Calculated properties

Within GGA-PBEsol, NiTi (space group P31m) is found to have a cell volume per atom of 13.0 Å³ per atom. Measurements on NiTi (P21/m) find a volume of 13.70 Å³/atom (diffraction). Within GGA-PBEsol, the neutral point defect Vac$_\text{Se}$ (4-fold site) in bismuth selenide (space group P$\bar{1}$) (bismuth-rich, 30 atoms/cell) is found to have an E$_{form}$ of 1.00 eV. The point defect Au$_\text{Mg}$ in chalcopyrite magnesium silicon arsenide (1/16 substitution) was studied in r²SCAN, where its lattice parameter a equals 5.920 Å, its c equals 10.65 Å, its average nearest-neighbor distance at the 4-coordinate dopant site equals 2.563 Å and its volumetric strain based on volume per atom equals -0.283 %. A (10$\bar{1}$0) slab of Sc$_2$InN (thickness t ≈ 14 Å (ordered-cell indices)) was studied in GGA-PBEsol, where its lattice parameter a equals 3.234 Å, its b equals 14.78 Å, its nearest-neighbor distance averaged over all atoms equals 2.401 Å and its vertical distance between the top and bottom atoms equals 13.06 Å.